Hg3ZrSe2Cl6 (P21/c): calculated and measured properties

### Volume
| source | value | notes |
|---|---|---|
| measured | 27.17 Å³/atom | diffraction |
| r2SCAN+rVV10 | 26.93 Å³/atom | calculated |
| HSE06+D3 | 26.51 Å³/atom | calculated |